Simulation summary

Within HISS, SrGa<sub>3</sub>Si in I4mm is found to have a lowest ω<sub>opt</sub>(Γ) (< 0 if imaginary) of 92.07 cm^-1.

Within hybrid DFT (HSE06), BaHgAsH in P4/nmm (remark: doubtful: it relaxed to a cell whose proportions differ from the given one's by over 8%; without LO-TO splitting) is found to have a maximum zone-center phonon frequency (no LO-TO splitting) of 766 cm^-1.

MgYSn<sub>2</sub> in P4/mmm was studied in hybrid DFT (HSE06), where its isotropic shear modulus μ (Hill approximation) equals 23.58 GPa, its E<sub>VRH</sub> equals 62.50 GPa, its elastic tensor component C<sub>11</sub> equals 75.66 GPa, its elastic tensor component C<sub>12</sub> equals 52.23 GPa, its elastic tensor component C<sub>13</sub> equals 42.73 GPa and its elastic tensor component C<sub>33</sub> equals 114.5 GPa.

Ta<sub>3</sub>B<sub>2</sub>S in P6<sub>3</sub>/mmc was studied in DFT (LDA), where its N(E) within ~0.4 eV of E<sub>F</sub> equals 0.328 states/eV per atom.

Within PET-OMAD-S (machine-learned potential), Rb<sub>2</sub>TlKH<sub>4</sub> in Cmmm (on the lattice of CsRb2KH4) (remark: without LO-TO splitting) is found to have a maximum zone-center phonon frequency (no LO-TO splitting) of 739 cm^-1.

Within MACE-MPA-0 (machine-learned potential), ZnSc<sub>2</sub>HfO<sub>6</sub> in R-3 is found to have a bulk modulus of 113 GPa.

Ti<sub>2</sub>ZrVGe<sub>2</sub> in P-4m2 (-1% biaxial strain in the (001) plane) was studied in DFT (r2SCAN), where its lowest ω<sub>opt</sub>(Γ) (< 0 if imaginary) equals 114.0 cm^-1.

FrAu<sub>2</sub>CuTe<sub>2</sub> in C2/m was studied in TASK, where its directionally averaged hole effective mass (harmonic mean) equals 0.615 m₀.

Within DFT (LDA), cubic Mn<sub>2</sub>RuSn in F-43m (remark: doubtful) is found to have a volume of 13.5 Å3/atom.

L12 HfIr<sub>3</sub> (at 2 GPa) was studied in DFT (r2SCAN), where its cell parameter a equals 3.933 Å, its volumetric mass density equals 20.61 g/cm³, its average distance from each atom to its closest neighbor equals 2.781 Å and its average distance from the Hf site to its 12 nearest neighbors equals 2.781 Å. When HfIr3 (Pm-3m) at ambient pressure is measured, a = 3.933 Å.

Ru<sub>2</sub>Pt in I4/mmm was studied in DFT (PBEsol), where its in-plane ρ<sub>0</sub> × λ (⊥ c) equals 4.358 10⁻¹⁶ Ω m² and its c-axis resistivity scaling figure of merit (ρ<sub>0λ</sub>) equals 9.772 10⁻¹⁶ Ω m².

Within PET-OMAD-S (machine-learned potential), Mg<sub>5</sub>Zr<sub>3</sub> in I4/mmm is found to have a ΔE<sub>f</sub> of 0.08 eV per atom.

VNbWC<sub>3</sub> in I4mm (+1.5% uniaxial strain along [100], other dimensions held) was studied in DFT (PBEsol) (remark: without LO-TO splitting), where its maximum zone-center phonon frequency (no LO-TO splitting) equals 746 cm^-1.

Within PET-OMat-S (machine-learned potential), Sr<sub>4</sub>SbCl<sub>5</sub> in Immm is found to have a bulk modulus of 25 GPa.

Within DFT (PBEsol), CrGe<sub>2</sub> in P6<sub>2</sub>22 is found to have a lowest ω<sub>opt</sub>(Γ) (< 0 if imaginary) of 119.7 cm^-1.

Ta<sub>2</sub>O<sub>5</sub> in Pmmn (+0.8% biaxial strain in the (100) plane) was studied in HSE06+BSE, where its index of refraction at 589 nm (excitons included) equals 2.234. In the lab, unstrained Ta2O5 (phase not stated) shows a refractive index of 2.24 (single crystal, at 514.5 nm).